Simulation summary

FeLuO$_{3}$ [Cc] / r2SCAN meta-GGA / largest spin moment on one atom: 4.050 μB [measured: FeLuO3 (P63cm): ordered moment 2.84 μB (for Fe, 6 K, neutron diffraction)]
Bi$_{2}$MnSr [I$\bar{4}$m2], +2.25% uniaxial strain along [110], other dimensions held / B3LYP / largest spin moment on one atom: 4.165 μB [measured: Bi2MnSr (I4/mmm): ordered moment 3.75 μB (for Mn, at 10 K, by neutron diffraction, on a single crystal)]
CrNa$_{2}$O$_{3}$ [Fddd] / PBE+U / largest spin moment on one atom: 2.190 μB
Cl$_{2}$Co, two-dimensional (2D) nanosheet, +1.2% biaxial strain in its plane / GGA-PBE / largest spin moment on one atom: 2.517 μB / energy relative to the unstrained cell: 1.614 meV/atom / mean in-plane stress, positive in tension: 0.579 N/m